Simulation summary

- TiSnS4 in Pc, +1.2% biaxial strain in the (001) plane: DFT (LDA) volume 18.7 Å3/atom
- HfWO5 in Pmn21: DFT (PBE) (remark: doubtful: it includes the strain energy of another functional's geometry) E_form -2.70 eV/atom
- RuW7 in Im-3m, -0.8% uniaxial strain along [111]: DFT (PBEsol) lattice parameter along the a axis 6.270 angstrom, calculated density 18.70 g/cm^3, mean NN distance 2.696 angstrom, shortest bond length from W to its first coordination sphere 2.696 angstrom, maximum first-shell W–neighbour separation r_max 2.721 angstrom, ⟨ε⊥⟩ 0.240 %
- ordered Al0.75Ga0.25N in Pm-3m, at 6 GPa: GW (G0W0@PBE) calculated direct gap Eg,dir 3.732 eV [observed: Al0.75Ga0.25N (alloy, wurtzite, P63mc): band gap = 5.25 eV (film, 300 K, deep-UV photoluminescence)]
- ordered W0.5Mo0.5O3 in P2_1, +2% biaxial strain in the (001) plane, other dimensions held: PBE0@PBE calculated direct gap Eg,dir 3.478 eV
- YNbInC in P6_3mc: DFT (PBE) E_form -0.46 eV/atom
- 3C-SiC: LDA (VWN) calculated direct gap Eg,dir 4.511 eV [observed: smallest direct gap = 6.0 eV (3C, 298 K)]
- Hf2Zr2C3N in R-3m: DFT (LDA) (remark: doubtful: it includes the strain energy of another functional's geometry) E_form -1.31 eV/atom
- ZrSiO4 in P321, on the lattice of GeSiO4: optB88-vdW calculated direct gap Eg,dir 4.521 eV
- ZrNbCSi in R3m: AM05 density of states within about 0.2 eV of the Fermi energy 0.663 states/eV per atom, average electron speed at the Fermi level 3.649 10⁵ m/s
- Ta3CN2 in C2/m: DFT (r2SCAN) lattice parameter along the a axis 10.08 angstrom, unit-cell edge length b 4.374 angstrom, c 6.298 angstrom, calculated density 14.81 g/cm^3, mean NN distance 2.177 angstrom, interaxial angle β in the conventional cell 109.7 deg
- RbTl2CrO3 in Pnma: DFT (r2SCAN) net spin moment 0.42 Bohr magnetons per atom